At the PBEsol level, YAlWS6 [P312] shows a formation energy of -1.0 eV per atom.
According to LDA, Sc2Li [P21/m, no. 11] has a density of states within about 0.4 eV of the Fermi level of 1.427 states/eV per atom.
At the HISS level, Na2HgSiTe4 [I-42m] shows an elastic constant C13 of 19.18 GPa, an elastic constant C33 of 44.03 GPa, an elastic constant C44 of 1.00 GPa and a Poisson's ratio (Hill average) of 0.414.
According to HSE06, Mg2VO4 [C2/m, no. 12] (remark: doubtful) has an electron effective mass of 4.87 electron masses.
According to MACE-MPA-0+D3(BJ) (machine-learned potential), AgCoSeS [Cm, no. 8] has a shear modulus (Hill average) of 16.30 GPa, a Young's modulus (Hill average) of 45.27 GPa, a highest zone-centre vibration of the computed cell of 309.9 cm⁻¹, a Poisson's ratio (Hill average) of 0.389, a longitudinal speed of sound in a polycrystal of 3.708 km/s and a transverse speed of sound in a polycrystal of 1.581 km/s.
According to r2SCAN+D3(BJ)-ATM, Ti2Cu3Ga [R-3m, no. 166] has a density of states within about 0.2 eV of the Fermi level of 0.509 states/eV per atom, a spin polarisation near the Fermi level of -10.59 % and a largest spin moment on one atom of 1.195 μB.
According to PBEsol, AlZn [I41/amd, no. 141] has a formation energy of 0.0 eV per atom.
According to LDA, Pt2GeSi [Cm] (remark: doubtful: it relaxed to a cell whose proportions differ from the given one's by over 8%) has a volume of 16 Å³ per atom.
According to vdW-DF3-opt1, NaIBr2 [P63/mmc, no. 194] (remark: without LO-TO splitting) has a highest zone-center phonon of 210 cm⁻¹.
At the WC level, Ga2Al2AsSb3 [P3m1, no. 156] shows a density of states within about 0.2 eV of the Fermi level of 0.036 states/eV per atom.
At the r2SCAN level, 2H-silver aluminate shows a volume of 11 Å³ per atom. Experiment gives it a volume of 11.09 Å³/atom (diffraction).
At the HSE06 level, Ta2MoSe4Te2 [P3m1, no. 156] shows a calculated band gap of 0.0 eV.
At the HSE06+BSE level, MgSO4 (magnesium sulfate) [Pmn21, no. 31] shows a binding energy of the lowest direct exciton of 1.480 eV and a refractive index at 589 nm with excitons of 1.656. In the lab, MgSO4 (orthorhombic, Cmcm) shows a refractive index of 1.56 (at 589 nm, single value).
At the r2SCAN level, CsBrCl2 (cesium dichlorobromide) [R-3m, no. 166] (remark: without LO-TO splitting) shows a highest zone-center phonon of 270 cm⁻¹.
According to r2SCAN, CdInAlSe3Te [P1, no. 1] (+3.6% [100] uniaxial strain) (remark: without LO-TO splitting) has a highest zone-center phonon of 349 cm⁻¹.
According to PBEsol, Ta2Au2In [I4/mmm] (remark: without LO-TO splitting) has a highest zone-center phonon of 156 cm⁻¹.
At the optB88-vdW level, In3P2As [P-3m1, no. 164] shows a density of states within about 0.2 eV of the Fermi level of 0.514 states/eV per atom.
According to LDA, Sc3InN4 [P4/mmm, no. 123] (+0.5% [001] uniaxial strain) has an energy relative to the unstrained cell of 0.259 meV/atom and a uniaxial stress, positive in tension of 1.529 GPa.
At the MACE-MPA-0 (machine-learned potential) level, BaBi2Al2O7 [R32, no. 155] ((0001) in-plane biaxial strain of -1.5%) shows a volume of 18 Å³ per atom.
At the r2SCAN level, CdZn5S5Se [P3m1] shows a formation energy of -0.9 eV per atom.
At the r2SCAN level, Ga3Al2As4Sb [Cm, no. 8] (remark: without LO-TO splitting) shows a highest zone-center phonon of 363 cm⁻¹.
At the TPSSh level, MgZn3STe3 [R3m, no. 160] (at the lattice parameters of CdZn3STe3) shows a calculated smallest direct gap of 1.905 eV.
At the r2SCAN level, CdZn3Se4 [Pm, no. 6] shows a calculated band gap of 1.5 eV. In the lab, CdZn3Se4 (alloy, F-43m) shows a band gap of 2.46 eV (film, 15 K, photoluminescence).
According to PBEsol, TaVMoRu [P4mm, no. 99] has a density of states within about 0.2 eV of the Fermi level of 0.463 states/eV per atom and a mean Fermi velocity of 3.751 10⁵ m/s.
At the HSE06 level, CsBr2 [C2/m, no. 12] shows a volume of 49 Å³ per atom.
At the LDA level, Al3PAs2 [I-4m2, no. 119] shows a volume of 22 Å³ per atom.
At the HSE06 level, La2TeSeH2 [P-6m2] shows a lattice constant a of 4.149 Å, a lattice constant c of 8.533 Å, a density of 6.350 g/cm³, a mean distance to the nearest neighbour of 2.661 Å and a mean distance from H to its 3 nearest neighbours of 2.396 Å.
At the v2-sregTM level, AuAgAl2 [P4/mmm, no. 123] (remark: doubtful) shows a mean Fermi velocity of 9.571 10⁵ m/s.
According to HSE06+BSE, Na2H2ClF3 [Pm, no. 6] has a binding energy of the lowest direct exciton of 1.533 eV, an energy of the lowest bright exciton of 4.695 eV and a refractive index at 589 nm with excitons of 1.481.
At the AM05 level, Mn2GaSi [P4/mmm, no. 123] shows a magnetic moment of 1.0 μB per atom.
At the r2SCAN level, SrS2 (strontium disulfide) [I4/mcm, no. 140] (remark: without LO-TO splitting) shows a highest zone-center phonon of 485 cm⁻¹. Measurements on SrS2 (C2/c) find a highest zone-centre phonon of 474 cm⁻¹ (nanostructure, Raman).
According to r2SCAN, In4GaN5 [I-4] has a lowest optical phonon at the zone centre (negative if imaginary) of 124.3 cm⁻¹, a mean lattice thermal conductivity at 300 K of 56.33 W/(m K), a lattice thermal conductivity across the c axis at 300 K of 56.66 W/(m K), a lattice thermal conductivity along the c axis at 300 K of 55.69 W/(m K) and a mean lattice thermal conductivity at 300 K with a single isotope of each element of 57.03 W/(m K). In experiments on In0.80Ga0.20N (alloy, P63mc), the thermal conductivity is 5.1 W/(m K) (film, 302 nm, 295 K, time-domain thermoreflectance) and the thermal conductivity is 5.3 W/(m K) (film, 723 nm, 295 K, time-domain thermoreflectance).